Simulation summary

r2SCAN+rVV10 predicts that TlSnF3 (space group Cm) has a formation enthalpy of -2.25 eV/atom.
DFT (PBE) gives ScTm3O6 (space group R-3, rhombohedral) a D_calc of 7.82 g/cm3 and an energy above the convex hull of competing phases of -2 meV atom⁻¹.
r2SCAN+U gives manganese(II) hexafluoroarsenate (Mn(AsF6)2) (space group I-42d, tetragonal) a V/N of 14.3 A^3/atom.
r2SCAN meta-GGA gives PtYGe2 (space group Immm, orthorhombic) a formation enthalpy of -0.94 eV/atom.
r2SCAN meta-GGA gives PtCa2Li (space group Fm-3m, cubic) a D_calc of 5.12 g/cm3, an energy above the convex hull of competing phases of 83 meV atom⁻¹, a cohesive energy of the solid of 3.40 eV/atom and a D(EF) of 0.66 per eV per atom.
r2SCAN meta-GGA gives Mn2PdO4 (space group Imma) a formation enthalpy of -1.46 eV/atom.
r2SCAN+rVV10 gives RbCsSe (space group P41, tetragonal) a magnetic moment per atom of 0.00 μB per atom.
r2SCAN+rVV10 predicts that PbMn2O6C (space group P-1, triclinic) has a largest atom-resolved magnetic moment of 3.92 Bohr magnetons, a μ_0M_s of 0.21 T and an energy by which FM order is favored over the best competing order of -56 meV per magnetic atom.
When WCl6 (R-3) is measured, the volume is 25.50 Å³/atom (diffraction). r2SCAN meta-GGA predicts that tungsten(VI) chloride (WCl6) (space group R-3, rhombohedral) has a V/N of 27.6 A^3/atom.
r2SCAN meta-GGA predicts that Pb5Cs4 (space group I4, tetragonal) has a V/N of 52.1 A^3/atom.
r2SCAN+rVV10 gives W2KrTe4 (space group P-3m1, trigonal) a computed Eg^dir of 1.08 eV.
r2SCAN meta-GGA gives CoNi2Se3 (space group P63/mmc, hexagonal) a magnetic moment per atom of 0.00 μB per atom.
r2SCAN+rVV10 predicts that Ru2TiSi (space group Fm-3m) has a D_calc of 8.78 g/cm3, an energy above the convex hull of competing phases of -141 meV atom⁻¹ and a cohesive energy of the solid of 6.76 eV/atom.
DFT (PBE) gives Au4Ho (space group P21/m, monoclinic) a formation enthalpy of -0.58 eV/atom.
r2SCAN+rVV10 predicts that CuAlGeSe4 (space group I-4) has a formation enthalpy of -0.56 eV/atom.
r2SCAN meta-GGA predicts that Ti8Sb (space group P63/mmc, hexagonal) has a largest atom-resolved magnetic moment of 0.89 Bohr magnetons, a μ_0M_s of 0.00 T and an absolute value of the spin polarization at EF of 0.0 %.